Simulation summary

DFT-LDA gives antiperovskite Co3SnC (+2.4% biaxial strain parallel to (001)) a magnetization M of 0.20 μB/atom.

DFT (PBEsol) predicts that YAl2N3 (Cmc2_1) (under uniaxial strain of -2% in the [010] direction) has an a of 10.21 Å, a unit cell dimension b of 5.632 Å, a c lattice constant of 5.134 Å, a D_calc of 4.160 g/cm3, a mean nearest-neighbor separation of 1.942 Å and a smallest first-neighbour distance of yttrium of 2.245 Å.

MACE-MPA-0 (machine-learned potential) gives Zr3Ti4N7 (R3m) (under uniaxial strain of +3% in the [0001] direction) a strain energy of 9.212 meV/atom and an applied uniaxial stress (σ > 0 for tension) of 9.156 GPa.

MACE-MPA-0 (machine-learned potential) gives Hf3Zr2CN4 (R3m) an elastic stiffness c44 of 164.4 GPa, a Voigt-Reuss-Hill Poisson ratio ν_VRH of 0.260, a longitudinal wave velocity of the polycrystalline aggregate of 6.534 km/s, a polycrystalline transverse sound velocity of 3.723 km/s and a θD from the mean sound velocity of 537.8 K.

PET-MAD-S 1.6 (machine-learned potential) predicts that AgAl (P-6m2) (+2.4% biaxial strain parallel to (0001)) has a strain energy of 6.981 meV/atom and an average in-plane stress (tensile positive) of 2.745 GPa.

DFT (PBE) predicts that YInN2 (C2/m) (ordered variant in C2/m) (remark: doubtful) has a hole effective mass (harmonic mean over directions) of 0.494 m₀.

r2SCAN meta-GGA predicts that AgCu3Ni2Sn2 (Pm) (+2% biaxial strain parallel to (001)) has a D(E) averaged from about 0.2 eV below to about 0.2 eV above EF of 0.430 states/eV per atom, a strain energy of 7.236 meV/atom and an average in-plane stress (tensile positive) of 3.875 GPa.

DFT (PBE) gives rutile titanium dioxide (P4_2/mnm) (+2% [100] uniaxial strain, lateral dimensions fixed) a computed smallest direct gap of 1.901 eV. In experiments on unstrained TiO2 (rutile, P42/mnm), the smallest direct gap is 3.2 eV.

DFT (PBEsol) gives Mo2Ti2Si3Ge (Pm) a D(E) averaged from about 0.2 eV below to about 0.2 eV above EF of 0.484 states/eV per atom.

PET-OMat-S (machine-learned potential) gives MoSn3S8 (R-3m) a ΔHf of -0.38 eV atom⁻¹.

revPBE+SOC gives SnSiGe2 (R3m) (remark: doubtful) a D(E) averaged from about 0.2 eV below to about 0.2 eV above EF of 0.055 states/eV per atom.

PBE+D4+SOC gives B2 cesium bromide (remark: doubtful: it includes the strain energy of another functional's geometry) a ΔHf of -1.94 eV atom⁻¹. Experiment gives it a formation enthalpy of -405.4 kJ/mol (cubic, 298 K).

MACE-MPA-0 (machine-learned potential) predicts that Ga4Te2SeS (Pm) has a bulk modulus B of 34 GPa.

PET-OMat-S (machine-learned potential) predicts that Mn3Co6Al2Sb (P-3m1) has a bulk modulus B of 190 GPa.

DFT (PBE) predicts that MgCr2O4 (Cmc21) has a computed band-gap energy of 1.51 eV. When MgCr2O4 (Fd-3m) is measured, the band gap is 2.98 eV (nanostructure).

DFT (PBEsol) predicts that Sn2GeSi (Pm) (under uniaxial strain of -2% in the [001] direction) has a strain energy of 3.760 meV/atom and an applied uniaxial stress (σ > 0 for tension) of -2.156 GPa.

DFT (PBE) gives ZnCdSn2O6 (R3) (+2.4% uniaxial strain along [0001]) a ⟨ε⊥⟩ of -0.436 %.

SevenNet-0 (machine-learned potential) gives TaRhCo2 (P4/mmm) (remark: without LO-TO splitting) a highest phonon wavenumber at q = 0 (without LO–TO splitting) of 224 1/cm.

r2SCAN meta-GGA gives TiSi3O8 (C2/m) a computed smallest direct gap of 2.207 eV.

RPBE predicts that SnGeSi4O12 (C2) (-2.4% biaxial strain parallel to (001)) has a computed smallest direct gap of 3.956 eV.

PBE+D3(BJ) predicts that Ge9Sn2Si (Cm) (under uniaxial strain of -0.75% in the [001] direction) has a D(E) averaged from about 0.4 eV below to about 0.4 eV above EF of 0.046 states/eV per atom.

DFT (PBEsol) gives trigonal tellurium (P3_121) (remark: doubtful) an elastic stiffness c44 of 49.70 GPa, a Voigt-Reuss-Hill Poisson ratio ν_VRH of 0.232, a longitudinal wave velocity of the polycrystalline aggregate of 3.299 km/s, a polycrystalline transverse sound velocity of 1.949 km/s and a θD from the mean sound velocity of 203.1 K. Measurements on it find a C44 of 30.9 GPa (at room temperature, on a single crystal), a Poisson's ratio of 0.33 (hexagonal), a longitudinal speed of sound of 2.61 km/s, a transverse speed of sound of 1.41 km/s (polycrystal, 98% dense, ultrasonic pulse-echo) and a Debye temperature of 153 K (low temperature limit).

PBE+D4 gives In5P4As (I-4m2) (+1.5% biaxial strain parallel to (001)) a computed band-gap energy of 0.19 eV.

MACE-MPA-0 (machine-learned potential) predicts that iridium monosilicide (Pm-3m) (pressure: 1.5 GPa) (remark: without LO-TO splitting) has a highest phonon wavenumber at q = 0 (without LO–TO splitting) of 103 1/cm.

r2SCAN meta-GGA predicts that NbMoPt2 (Pm) (-1% biaxial strain parallel to (001)) has a D(E) averaged from about 0.2 eV below to about 0.2 eV above EF of 0.848 states/eV per atom, a strain energy of 4.124 meV/atom and an average in-plane stress (tensile positive) of -3.909 GPa.

MACE-MPA-0 (machine-learned potential) gives CoHfO3 (R3c) an isotropic shear modulus μ (Hill approximation) of 67.10 GPa, a modulus of elasticity (Hill average) of 177.2 GPa, a Voigt-Reuss-Hill Poisson ratio ν_VRH of 0.320, a longitudinal wave velocity of the polycrystalline aggregate of 5.643 km/s, a polycrystalline transverse sound velocity of 2.902 km/s and a θD from the mean sound velocity of 423.9 K.

r2SCAN meta-GGA gives CuIn2GeO6 (P-6m2) an a of 3.437 Å, a c lattice constant of 11.46 Å, a D_calc of 6.544 g/cm3, a mean nearest-neighbor separation of 1.948 Å, a smallest first-neighbour distance of oxygen of 1.803 Å and a d_max from O to its first coordination shell of 2.104 Å.

MS2 predicts that TiGeO4 (P-4m2) has an atomic volume of 9.8 Å³/atom.

DFT (PBEsol) gives GeSi3 (P3m1) (-2.4% biaxial strain parallel to (0001)) a softest optical mode frequency at q = 0 (negative if unstable) of 79.14 1/cm.

DFT-LDA gives SrCa6Sn (P4/mmm) a ΔHf of -0.23 eV atom⁻¹.

DFT-LDA gives Y2GeSiO7 (Cm) (remark: doubtful) a hole effective mass (harmonic mean over directions) of 2.705 m₀.

HSE06 hybrid DFT predicts that NbO2 (I41/amd) has a computed band-gap energy of 0.00 eV. In the lab, NbO2 (I41/a) shows a band gap of 0.88 eV.